DFT results

As1 Ca1 Cr4 Li1 Mg4 O24 Si5 (space group I$\bar{4}$c2, No. 120)
functional: r2SCAN+U
volume: 10.1 Å³/atom

Be3P2 (space group P-4m2)
functional: r2SCAN
volume: 13.1 Å³/atom

Ca7 Cu1 O16 Zn8 (space group P2$_{1}$, No. 4), (310) slab
functional: r2SCAN
surface energy: 1.12 J/m2

Bi1 In2 O5 (space group C2/c, No. 15)
functional: r2SCAN
volume: 14.1 Å³/atom

MoB (space group I41/amd)
functional: r2SCAN
volume: 10.3 Å³/atom
experiment: volume 10.23 Å³/atom (diffraction)

Mn1 Na1 O8 W2 (space group P$\bar{1}$, No. 2)
functional: r2SCAN
energy of formation: -2.29 eV/atom

As6 Ba1 O24 Th4 (space group C2, No. 5)
functional: r2SCAN
density: 6.01 g/cm³
energy above competing phases: -20 meV/atom
cohesive energy: 5.68 eV/atom

yttrium oxyorthogermanate (Y$_{2}$GeO$_{5}$) (space group C2/c, No. 15)
functional: r2SCAN
holes' distance to the next band at their edge: 0.23 eV
holes' least distance to the next band, among the states near their edge: 0.10 eV
distance from the holes' edge to the other spin's: 0.00 eV

Ga3 Th1 (space group P6$_{3}$/mmc, No. 194)
functional: r2SCAN
net moment: 0.00 μB/atom

F4 Gd2 Li1 Mg2 Na1 O8 Si2 (space group I4$_{1}$/acd, No. 142)
functional: r2SCAN+U, at the ground state's structure
estimated depth of Ce³⁺'s 5d level below the conduction band: 0.75 eV

F1 K2 Mo2 O8 Sc1 (space group P4$_{2}$/m, No. 84)
functional: r2SCAN+U+rVV10
volume: 22.7 Å³/atom

Al2 Ni10 Y5 (space group Imm2, No. 44), (010) slab, no spin
functional: r2SCAN
surface energy: 1.60 J/m2